{"formula": "CoPtB", "sg": "Ima2, orthorhombic", "xc": "PW91", "calculated band-gap energy [eV]": 0.00}
{"formula": "monoclinic ZrO2", "sg": "P21/c", "xc": "HSE06", "calculated band-gap energy [eV]": 5.22, "observed": "band gap 5.83 eV (monoclinic, direct)"}
{"formula": "NaMgBO3", "sg": "C2/c", "case": "+1% uniaxial strain along [100]", "xc": "PBEsol", "calculated band-gap energy [eV]": 3.63}
{"formula": "Ti2STe2Se", "case": "sheet, -0.5% biaxial strain in its plane", "xc": "revPBE", "calculated band-gap energy [eV]": 0.00}
{"formula": "CdZnSe2", "sg": "P3m1, trigonal", "xc": "HSE06+D3(BJ)", "calculated band-gap energy [eV]": 1.80, "observed": "CdZnSe2 (alloy, F-43m): band gap 2.1 eV (experimental value quoted from Adachi's 2009 compilation)"}
{"formula": "SnSi7", "sg": "Cm, monoclinic", "xc": "HSE06", "calculated band-gap energy [eV]": 0.79}
{"formula": "AsSbSTe2", "case": "2D sheet", "xc": "PBE", "calculated band-gap energy [eV]": 0.49}
{"formula": "InNbO4", "sg": "P2/c", "xc": "HSE06@PBE", "calculated band-gap energy [eV]": 5.21}
{"formula": "BN", "case": "sheet", "xc": "r2SCAN", "calculated band-gap energy [eV]": 5.24}
{"formula": "Hf2TiS3Se3", "sg": "P3m1, trigonal", "xc": "r2SCAN0", "calculated band-gap energy [eV]": 1.63}
{"formula": "Cd2YNbO6", "sg": "Cc, monoclinic", "case": "on the lattice of Mg2YNbO6", "xc": "PBE", "calculated band-gap energy [eV]": 2.85}
{"formula": "KAs2", "sg": "Fd-3m, cubic", "xc": "optB88-vdW", "calculated band-gap energy [eV]": 0.00}
{"formula": "WGeO4", "sg": "P213, cubic", "xc": "HSE06@PBE", "calculated band-gap energy [eV]": 4.91}
{"formula": "Sn2GeSe6", "sg": "P-31m, trigonal", "case": "+2.4% biaxial strain in the (0001) plane, other dimensions held", "xc": "rev-vdW-DF2", "remark": "doubtful: the gap is so narrow that the bands may be crossed or inverted", "calculated band-gap energy [eV]": 0.10}
{"formula": "2H-tungsten diselenide", "xc": "TASK", "calculated band-gap energy [eV]": 1.34, "observed": "band gap 1.2 eV (2H)"}
{"formula": "brookite (titania)", "case": "-1% uniaxial strain along [010]", "xc": "GFN1-xTB (tight binding)", "calculated band-gap energy [eV]": 2.07, "observed": "unstrained TiO2 (brookite, Pbca): band gap 3.3 eV"}
{"formula": "wurtzite CdS", "sg": "P63mc", "xc": "r2SCAN+D4", "calculated band-gap energy [eV]": 1.66, "observed": "band gap 2.4 eV (295 K)"}
{"formula": "InGaAl2P4", "sg": "Pm", "case": "+0.75% uniaxial strain along [010]", "xc": "HSE06@PBE", "calculated band-gap energy [eV]": 2.22}
{"formula": "Ti2HfCN2", "sg": "Immm, orthorhombic", "xc": "PBEsol", "calculated band-gap energy [eV]": 0.00}
{"formula": "scandium monotelluride", "sg": "Fm-3m, cubic", "xc": "PBEsol", "calculated band-gap energy [eV]": 0.00}
{"formula": "PbIn2ZrO6", "sg": "R32", "xc": "HSE06@PBE", "calculated band-gap energy [eV]": 3.28}
{"formula": "Mg2Zn2STe3", "sg": "Pm, monoclinic", "case": "-0.8% biaxial strain in the (001) plane", "xc": "HSE06@PBE", "calculated band-gap energy [eV]": 1.36}
{"formula": "Ga2NAs", "sg": "P3m1, trigonal", "case": "at 5 GPa", "xc": "PBEsol", "calculated band-gap energy [eV]": 0.00}
{"formula": "Cd4SSeTe2", "sg": "Pm, monoclinic", "xc": "PBEsol", "remark": "doubtful: the gap is so narrow that the bands may be crossed or inverted", "calculated band-gap energy [eV]": 0.08}
{"formula": "InGaAs2", "sg": "Pmmn, orthorhombic", "xc": "PBEsol", "calculated band-gap energy [eV]": 0.00, "observed": "Ga0.5In0.5As (alloy, F-43m): band gap 0.75 eV"}
{"formula": "LiBiZr2Se6", "sg": "Pmm2", "case": "at 2 GPa", "xc": "LDA", "calculated band-gap energy [eV]": 0.25}
{"formula": "BiAlSb2Te6", "sg": "R3m, rhombohedral", "case": "+0.8% biaxial strain in the (0001) plane", "xc": "r2SCAN+D4", "remark": "doubtful: the gap is so narrow that the bands may be crossed or inverted", "calculated band-gap energy [eV]": 0.06}
{"formula": "AlBP2", "sg": "P3m1, trigonal", "case": "-1% biaxial strain in the (0001) plane", "xc": "HSE06@PBE", "calculated band-gap energy [eV]": 1.21}
{"formula": "WMoS2Te2", "sg": "Cm, monoclinic", "case": "+1.5% biaxial strain in the (100) plane, other dimensions held", "xc": "GW (G₀W₀@PBEsol)", "calculated band-gap energy [eV]": 0.95}
{"formula": "InGaO2", "sg": "R3m, rhombohedral", "xc": "rev-vdW-DF2", "calculated band-gap energy [eV]": 0.00}
{"formula": "Sn2SSe3", "case": "2D sheet", "xc": "HSE06", "calculated band-gap energy [eV]": 1.67}
{"formula": "Sn3PtSe8", "sg": "C2/m, monoclinic", "case": "+1% biaxial strain in the (001) plane", "xc": "r2SCAN", "calculated band-gap energy [eV]": 0.70}